PBEsol run on InGa2Al2As5 [R3m], (11-20) face, slab thickness = 6.1 Å finished: calculated smallest direct gap = 0.434 eV
PBE0@PBE run on ilmenite-type ZnSnO3 [R-3], (0001) face, slab thickness = 9.5 Å finished: calculated smallest direct gap = 4.410 eV; vs experiment: bulk ZnSnO3 (R-3): band gap 3.7 eV (powder, optical absorption)
HSE03 run on AgLiCl2 [R-3m], (10-10) face, slab thickness = 8.6 Å finished: calculated smallest direct gap = 3.080 eV
HSE06 run on ordered AlP0.5As0.5 [P3m1] finished: calculated smallest direct gap = 2.733 eV
PBEsol run on ordered AlP0.4As0.6 [Imm2], (100) face, slab thickness = 7.9 Å finished: calculated smallest direct gap = 1.211 eV
HSE06@PBE run on GaSe [P-6m2], 2D form, number of layers: 1 finished: calculated smallest direct gap = 2.943 eV; vs experiment: bulk GaSe (2H epsilon layered hexagonal, P-6m2): smallest direct gap 2.02 eV (300 K, optical absorption)
LDA run on Sb2Se3 [Pnma], 2D form, number of layers: 1 finished: calculated smallest direct gap = 0.786 eV; vs experiment: bulk Sb2Se3 (orthorhombic, Pnma): smallest direct gap 1.17 eV (298 K)
PBE0@PBE run on tetragonal TlSe [I4/mcm], (101) surface, 8.1 Å film finished: calculated smallest direct gap = 2.514 eV; vs experiment: bulk TlSe (I4/mcm): smallest direct gap 1.05 eV (along c, polarised optical measurement)
RPBE run on In2PBr [Pmn21], (100) face, slab thickness = 6.2 Å finished: calculated smallest direct gap = 0.365 eV
WC run on chalcopyrite CuGaSe2 [I-42d], (110) face, slab thickness = 7.9 Å finished: calculated smallest direct gap = 1.235 eV; vs experiment: bulk CuGaSe2 (chalcopyrite, I-42d): band gap 1.68 eV
PBEsol run on CdZnS2 [P3m1] finished: calculated smallest direct gap = 1.317 eV
HSE06@PBE run on AlInO3 [R3c], (11-20) face, slab thickness = 5.2 Å finished: calculated smallest direct gap = 3.124 eV